Computed values

r²SCAN+rVV10 gives Mg2PdO4 in Imma a mean atomic volume of 10.8 A^3/atom.

r²SCAN predicts that Zr2Si2SeS in P4mm, No. 99 has a mean atomic volume of 17.9 A^3/atom.

r²SCAN gives lanthanum tungsten boride (LaWB4) in Pbam, No. 55 a mean atomic volume of 11.6 A^3/atom.

PBEsol predicts that scandium hafnium tin carbide (Sc4Hf4SnC6) in P2/m, No. 10 has a mean atomic volume of 15.5 A^3/atom.

r²SCAN gives potassium scandium sulfide (K4Sc14S21) in C2/m, No. 12 a mean atomic volume of 22.1 A^3/atom.

r²SCANh gives Cs3La2AuS4 in P21/m a mean atomic volume of 34.8 A^3/atom.

r²SCAN+rVV10 gives Mn3PdO8·4H2O in P-1, No. 2 a mean atomic volume of 9.8 A^3/atom.

r²SCAN predicts that Fe5Pd3 in C2/m has a mean atomic volume of 13.3 A^3/atom.

r²SCAN predicts that rubidium magnesium arsenide (RbMgAs) in P4/nmm, No. 129 has a mean atomic volume of 28.7 A^3/atom.

r²SCAN+rVV10 gives sodium tantalum niobium telluride (Na2TaNbTe4) in P-6m2, No. 187 a mean atomic volume of 24.9 A^3/atom.

r²SCAN+rVV10 gives ZrTiIn2Si3Te in Cmcm, No. 63 a mean atomic volume of 19.8 A^3/atom.

r²SCAN predicts that LuRu2P2 in I4/mmm has a mean atomic volume of 15.1 A^3/atom.

r²SCAN gives ZnGeWO6 in P312, No. 149 a mean atomic volume of 10.0 A^3/atom.

r²SCAN gives Be2GeSi7O18 in P1, No. 1 a mean atomic volume of 11.9 A^3/atom.

r²SCAN gives Mg2FeTi3N6 in Imma a mean atomic volume of 9.6 A^3/atom.

r²SCAN gives thulium nickel silicide (Tm2Ni3Si5) in Ibam, No. 72 a mean atomic volume of 14.5 A^3/atom.

r²SCAN+rVV10 gives Zr5TlB8Bi in P3m1, No. 156 a mean atomic volume of 13.4 A^3/atom.

r²SCAN+rVV10 gives BaLa9As8SeS in Cm, No. 8 a mean atomic volume of 29.6 A^3/atom.

r²SCAN predicts that lithium scandium hafnium nitride (Li13ScHf5N12) in P31m, No. 157 has a mean atomic volume of 9.6 A^3/atom.

r²SCAN gives W in Pm-3n a mean atomic volume of 16.1 A^3/atom. As measured, it has a volume of 16.42 Å³/atom (diffraction).

r²SCANh gives MgUHf22O24N16 in P1 a mean atomic volume of 13.9 A^3/atom.

r²SCAN gives cesium palladium carbide (Cs6Pd3C4) in R-3, No. 148 a mean atomic volume of 29.4 A^3/atom.

r²SCAN gives KYMgSeS2 in R3m, No. 160 a mean atomic volume of 26.1 A^3/atom.

r²SCAN gives copper magnesium mercury sulfide (CuMg16Hg16S32) in P2, No. 3 (no spin) a mean atomic volume of 24.2 A^3/atom.

r²SCAN+U+rVV10 predicts that Mn13(As3O6)4(OH)14 in P-1 has a mean atomic volume of 14.4 A^3/atom.

r²SCAN gives Ti6Ni17Ge4Si3 in Fmm2, No. 42 a mean atomic volume of 12.0 A^3/atom.

r²SCAN+rVV10 predicts that Y4Mg4ON2Se5BrF in P-1, No. 2 has a mean atomic volume of 19.1 A^3/atom.

r²SCAN+U predicts that copper magnesium nickel oxide (CuMg8Ni15O24) in Cm, No. 8 has a mean atomic volume of 9.2 A^3/atom.

r²SCANh gives Ba2CaPoO6 in Fm-3m (no spin) a mean atomic volume of 15.7 A^3/atom.

r²SCAN gives BaSc31S32 in P4mm a mean atomic volume of 18.1 A^3/atom.

r²SCAN predicts that terbium nickel boride (TbNiB) in P4/nmm, No. 129 has a mean atomic volume of 15.8 A^3/atom.

r²SCAN predicts that BaTi8NbGa26AlO5 in Amm2, No. 38 has a mean atomic volume of 15.2 A^3/atom.